Calculated properties

crystal; space group; case; method; magnetic moment [μ_B/atom]; lab value
Fe2NbRu2Sc2Ta; Pma2, orthorhombic; 2/2 superlattice; DFT (LDA); 0.00; -
MoRu2Co; P-6m2; -; DFT-PBE; 0.37; -
CdNiO2; P3m1, trigonal; -; rSCAN; 0.51; -
FeCoNi; Pmc21; 2 + 2 superlattice; DFT-PBE; 1.58; Fe0.3333Co0.3333Ni0.3333 (alloy, Fm-3m): saturation moment per atom 1.7 μB (5 K, SQUID magnetometry)
nickel dibromide; -; freestanding sheet, bilayer, parallel stacking, Br above subsurface Br; DFT (LDA); 0.67; -
ferrous bromide; -; freestanding sheet, double layer, interlayer rotation 180°, Br–Br eclipsed across the interface; r2SCAN+rVV10; 1.33; -
CoNiPd; P3m1, trigonal; -; DFT-PBEsol; 0.90; -
V2TaNbO8; P-4m2; 1 + 1 superlattice; DFT-PBE; 0.32; -
cobalt dioxide; -; freestanding sheet, 2L, parallel, top-layer O over bottom-layer Co; rev-vdW-DF2; 0.30; -
bcc Fe; Im-3m; -; MS2; 2.10; saturation moment per atom 2.2 μB (bcc)
CoFeMn2Ni2Pt2; P4mm, tetragonal; 2/2 superlattice; DFT-PBE; 1.71; -
CoNiPdPt; Pmmm, orthorhombic; -; DFT-PBE; 0.89; -
Co3Ir; P63/mmc; -; DFT-PBEsol; 1.34; -
manganese disulfide; -; freestanding sheet, double layer, interlayer rotation 180°, S–S eclipsed across the interface; HSEsol; 1.00; -
AlFe2; Fd-3m; -; DFT-PBE; 1.07; -
CaFe2O4Sr; P4/mmm, tetragonal; 1/1 superlattice; DFT-r2SCAN; 0.87; -
double perovskite barium manganese tungstate; -; -; HSEsol; 0.50; -
MnSTe; P2/m, monoclinic; -; rev-vdW-DF2; 0.89; -
Co3Ta; I4/mmm, tetragonal; -; DFT-PBE; 0.51; -
CoCu; P4/nmm; 2 + 2 superlattice; DFT-PBEsol; 0.81; -
AlInMnNi; P4mm, tetragonal; 1/1 superlattice; PW91; 0.65; -
Al2CuNi2RuTi2; P4mm, tetragonal; 1/1 superlattice; DFT-r2SCAN; 0.07; -
CoFeMnNi; Pmmm, orthorhombic; 2/2 superlattice; DFT-PBE; 1.94; CoFeMnNi (fcc, Fm-3m): saturation moment per atom 0.19 μB (as-cast, not at 0 K)
NiPtV; P4/nmm, tetragonal; 1/1 superlattice; DFT-PBE; 0.26; -
hexagonal FeGeNi; -; -; DFT-r2SCAN; 0.95; -
fct FePt; -; -; DFT-PBE; 1.64; net moment 1.7 μB/atom
FeO2Sr; P4/mmm, tetragonal; -; revPBE; 0.75; -
chromium diselenide; -; freestanding sheet, bilayer, parallel stacking, Se above subsurface Se; DFT (LDA); 0.71; -
CuNiMnIn; P4/nmm; 1 + 1 superlattice; DFT (LDA); 0.95; -
B2DyIr3; P6/mmm, hexagonal; -; DFT-PBEsol; 0.80; -
MnPtSeTe; Pma2, orthorhombic; 2/2 superlattice; DFT-r2SCAN; 0.92; -
Fe2Ni2PdPt3; Pmm2, orthorhombic; -; DFT-PBE; 1.16; -